DFT results

HSE gives Bi8Te3 (No. 166) (-1.5% biaxial strain in the (0001) plane) a calculated band gap of 0.00 eV.

WC predicts that Ti5Co6Ta (No. 65) (remark: doubtful) has a magnetic moment of 0.41 μB per atom.

HSE gives NaCu3S2 (R-3m) (remark: doubtful) a calculated smallest direct gap of 0.884 eV.

r²SCAN gives Ni2CoWGe2 (No. 99) (on the lattice of WPdNi2Ge2) a mean distance to the nearest neighbour of 2.421 Å and a mean distance from the Co site to its 13 nearest neighbours of 2.836 Å.

r2SCAN-L predicts that PtCoRhTa (No. 47) (+1% uniaxial strain along [001]) has a magnetic moment of 0.21 μB per atom.

mBEEF predicts that HfTi5Ge4 (P4/m) has a formation energy of -0.68 eV per atom.

PET-OMAD-S (machine-learned potential) predicts that LiZrCu4 (F-43m) has a formation energy of -0.12 eV per atom.

HSE predicts that SnGd4PTe2 (No. 10) (P2/m order with 46% unlike pairs) has a calculated band gap of 0.00 eV.

HSE06+D3 predicts that H3PSe4 (No. 8) has a volume of 24.3 Å³ per atom.

optB88-vdW gives Al2Co4FeCr (No. 166) (remark: doubtful: it includes the strain energy of another functional's geometry) a formation energy of -0.30 eV per atom.

r²SCAN gives Cu2Ni5Ru (No. 187) (at 2.5 GPa) a volume of 11.3 Å³ per atom.

r²SCAN gives Al7Co2Cu2 (No. 12) a density of states within about 0.4 eV of the Fermi level of 0.326 states/eV per atom.

rVV10 gives C4H10NO5Re (Pca21) (at 2 GPa) a volume of 8.5 Å³ per atom. In the lab, C4H10NO5Re (Pca21) at ambient pressure shows a volume of 9.40 Å³/atom (100 K, diffraction).

GGA-PBEsol gives NbRuCa2O6 (No. 12) a volume of 11.7 Å³ per atom.

HSE gives ordered Al0.6Ga0.4N (No. 119) a calculated smallest direct gap of 4.258 eV. In experiments on Al0.6Ga0.4N (alloy, P63mc), the band gap is 5.0 eV (film, 10 K, band-edge photoluminescence peak).

BEEF-vdW gives CuNb7 (No. 139) (+1.8% shear strain between [001] and [100]) a calculated band gap of 0.00 eV.